formula	space group	theory	remark	top optical phonon [cm⁻¹]	experiment
cubic magnesium peroxide	-	r²SCAN	without LO-TO splitting	909	-
SiTeS	P21/c	r2SCAN+rVV10	without LO-TO splitting	568	-
AgInSiS4	I-4, No. 82	r2SCAN+rVV10	without LO-TO splitting	528	-
wolframite-type indium tantalate	-	HSE	without LO-TO splitting	831	highest zone-centre phonon = 829 cm⁻¹ (powder, Raman scattering)
GeSiSe3	P2_1/c, No. 14	r2SCAN+D4	without LO-TO splitting	453	-
BiScO4	I4_1md, No. 109	r2SCANh	without LO-TO splitting	705	-
Y2O2(O2)	P-3m1, No. 164	r2SCANh	without LO-TO splitting	955	-
RaSr3Zr4O12	I4mm, No. 107	r2SCANh	without LO-TO splitting	797	-
Ga2Si2O7	P-1, No. 2	HSE	without LO-TO splitting	1159	-
Ca2Ge3O8	C2/m, No. 12	r²SCAN	without LO-TO splitting	705	-
Co2FeO4 (iron cobaltite)	Imma, No. 74	r2SCAN+U	without LO-TO splitting	682	-
V2Te2O9	Fdd2, No. 43	HSE	without LO-TO splitting	1064	-